{"formula": "Ba4B11O20F", "sg": "Cmc21, No. 36", "case": "on the r2SCAN structure", "xc": "G0W0 from HSE06", "calculated smallest direct gap [eV]": 8.44}
{"formula": "Na2Be4(B2O5)(BO3)2", "sg": "P1, No. 1", "xc": "rVV10", "unit-cell parameter a [Å]": 8.923, "lattice parameter b [Å]": 12.774, "unit-cell parameter c [Å]": 15.365, "interaxial angle alpha [°]": 89.97, "unit-cell angle β [°]": 89.98, "angle between the a and b axes [°]": 69.45}
{"formula": "Nb2C", "sg": "Pnma", "xc": "r2SCAN+D3", "formation energy [eV atom⁻¹]": -0.59, "lab value": "Nb2C (phase not stated): formation enthalpy = -194.97 kJ/mol (298 K)"}
{"formula": "Sm2Ti2O5S2", "sg": "I4/mmm, No. 139", "xc": "optB88-vdW", "unit-cell parameter a [Å]": 3.826, "unit-cell parameter c [Å]": 23.203, "lab value": "a = 3.819, c = 22.964 Å (diffraction)"}
{"formula": "rock-salt TmTe", "sg": "Fm-3m, No. 225", "case": "4f electrons in the valence", "xc": "DFT (LDA)", "V/N [Å^3/atom]": 27.9, "lab value": "volume = 27.67 Å³/atom (diffraction)"}
{"formula": "pyrite-type SiAs2", "sg": "Pa-3", "xc": "revPBE+D3", "unit-cell parameter a [Å]": 5.958, "lab value": "a = 6.023 Å (diffraction)"}
{"formula": "CaCuP2O7", "sg": "P21/c, No. 14", "xc": "DFT (r2SCAN)", "cohesive energy per atom [eV atom⁻¹]": 5.39}
{"formula": "lead oxide Pb2O3", "sg": "P21/c, No. 14", "case": "on the r2SCAN structure", "xc": "HSE06 with spin-orbit coupling", "calculated band-gap energy [eV]": 1.97}
{"formula": "lithium copper vanadium oxide LiCuVO4", "sg": "Imma, No. 74", "xc": "PBE+D3", "V/N [Å^3/atom]": 10.2, "lab value": "volume = 10.26 Å³/atom (diffraction)"}
{"formula": "Sc3CrO6", "sg": "R-3", "xc": "HSEsol", "local spin moment on Cr [μB]": 2.45}
{"formula": "wurtzite-derived Zn2PN3", "xc": "revPBE", "V/N [Å^3/atom]": 10.9}
{"formula": "baddeleyite-type HfO2", "xc": "DFT (r2SCAN)", "unit-cell parameter a [Å]": 5.110, "lattice parameter b [Å]": 5.179, "unit-cell parameter c [Å]": 5.286, "unit-cell angle β [°]": 99.55, "lab value": "a = 5.116, b = 5.172, c = 5.295 Å (on the paper's own axes)"}
{"formula": "Nd3Ga3Ge2O10S3", "sg": "P-62c, No. 190", "xc": "RPBE", "V/N [Å^3/atom]": 16.4}
{"formula": "uranium ruthenium silicide URu2Si2", "sg": "I4/mmm, No. 139", "xc": "r2SCANh", "formation energy [eV atom⁻¹]": -1.01}
{"formula": "yttrium gallium oxide Y3Ga5O12", "sg": "Ia-3d, No. 230", "xc": "RPBE", "formation energy [eV atom⁻¹]": -2.36}
{"formula": "Cu-Mn-In compound Cu2MnIn", "sg": "Fm-3m, No. 225", "xc": "vdW-DF2", "local spin moment on Mn [μB]": 3.71}